Ca1 S6 Sr1 W2 (P4/mmm, #123) | DFT-PBE | mean atomic volume 21.5 Å3/atom
Bi3Te2Se (P3m1) | PET-MAD-S 1.6+D3(BJ) (machine-learned potential) | mean atomic volume 33.2 Å3/atom
Hg1 N1 P1 Si1 (P3m1, #156) | MACE-MPA-0 (machine-learned potential) | mean atomic volume 17.8 Å3/atom
FeZn5O6 (Cm) | MACE-MPA-0 (machine-learned potential) | mean atomic volume 12.6 Å3/atom
Nb1 O6 V2 (P-3m1, #164) | MACE-MPA-0 (machine-learned potential) | mean atomic volume 10.0 Å3/atom
delafossite LuAgO2 | DFT (r2SCAN) | mean atomic volume 15.7 Å3/atom
Ga2 In1 N3 (P3m1, #156) | vdW-DF-cx | mean atomic volume 13.1 Å3/atom
1T-SnSe2 | PET-OMAD-S+D3(BJ) (machine-learned potential) | mean atomic volume 23.3 Å3/atom [lab value: volume 25.74 Å³/atom (diffraction)]
Ga4 Mg1 O8 Zn1 (F-43m, #216) | DFT-PBEsol | mean atomic volume 10.4 Å3/atom
Ga2 N3 Y1 (Immm, #71) | DFT-PBEsol | mean atomic volume 11.2 Å3/atom
Ta2VC3 (Immm) | PET-OMat-S (machine-learned potential) | mean atomic volume 10.6 Å3/atom
Hf1 Si2 Ti2 (I4/mmm, #139), (110) plane strained biaxially by -2.4% | DFT-PBE | mean atomic volume 16.1 Å3/atom
Mo3 N4 Zr1 (P2/m, #10) | SCAN | mean atomic volume 10.5 Å3/atom
O4 Ta1 W1 (Pmmm, #47) | DFT (r2SCAN) | mean atomic volume 11.4 Å3/atom
Ga1 P1 (R-3m, #166), at a pressure of 4 GPa | GFN1-xTB (tight binding) | mean atomic volume 22.2 Å3/atom [lab value: Ga1 P1 (F-43m) at ambient pressure: volume 20.24 Å³/atom (diffraction)]
Al6 Ni1 Rh2 Ru3 (Cmmm, #65) | DFT (r2SCAN) | mean atomic volume 13.0 Å3/atom